C7NH3S (P1): calculated and measured properties

Volume: calculated: PET-OMat-S+D3(BJ) (machine-learned potential) 10.81 Å³/atom | measured: 10.49 Å³/atom (diffraction)